Calculated properties

1. CaN2 (I4/mmm): HSE computed direct gap Eg^dir 1.58 eV
2. rhombohedral La2Th2UO10 (lanthanum thorium uranium oxide) (R-3m, #166): HSE computed direct gap Eg^dir 2.98 eV
3. alpha-tin(II) selenide: HSE computed direct gap Eg^dir 1.08 eV, computed Eg (with SOC) 0.90 eV [measured: smallest direct gap = 1.2 eV (orthorhombic, 300 K), band gap = 0.9 eV (approximate)]
4. orthorhombic BaCu2O4 (barium copper oxide) (Pnma, #62): HSE computed direct gap Eg^dir 3.19 eV
5. trigonal AgTiTe2 (silver titanium telluride) (P3m1, #156): r²SCAN computed direct gap Eg^dir 0.17 eV
6. orthorhombic LiPbF3 (lithium lead fluoride) (Pnma, #62): HSE computed direct gap Eg^dir 5.51 eV, crystallographic density Dx 7.13 g/cm³, signed distance to the hull of all other phases (positive above) 31 meV/atom
7. rhombohedral BeGa2O4 (beryllium gallium oxide) (R-3, #148): HSE computed direct gap Eg^dir 5.00 eV, computed Eg (with SOC) 5.00 eV
8. monoclinic Bi2GeTeO8 (P2/c, #13): HSE computed direct gap Eg^dir 4.30 eV, computed Eg (with SOC) 3.92 eV
9. Li3In17N18 (Cm): HSE computed direct gap Eg^dir 0.82 eV
10. tetragonal Ba3GeO5 (I4/mcm, #140): HSE computed direct gap Eg^dir 4.58 eV, crystallographic density Dx 6.02 g/cm³, signed distance to the hull of all other phases (positive above) 6 meV/atom [measured: Ba3GeO5 (tetragonal): density = 5.79 g/cm³]
11. orthorhombic MgGeN2 (Pna21): HSE computed direct gap Eg^dir 4.14 eV, computed Eg (with SOC) 4.14 eV [measured: MgGeN2 (Pna21): band gap = 4.28 eV (film, optical transmittance)]
12. triclinic Sr2Bi3FeO12 (strontium bismuth iron oxide) (P-1, #2): HSE computed direct gap Eg^dir 1.70 eV
13. orthorhombic SrCaNCl (Imma, #74): HSE computed direct gap Eg^dir 2.45 eV
14. monoclinic Sb2O4(SO4) (P2/c, #13): HSE computed direct gap Eg^dir 3.76 eV, computed Eg (with SOC) 3.65 eV, crystallographic density Dx 4.49 g/cm³, signed distance to the hull of all other phases (positive above) -14 meV/atom
15. tetragonal potassium pentafluorotellurate(IV) (P4/nmm, #129): HSE computed direct gap Eg^dir 6.66 eV, computed Eg (with SOC) 6.55 eV
16. tetragonal Ba4Au2Sc2HfO8 (I4/mmm, #139): r²SCAN computed direct gap Eg^dir 2.44 eV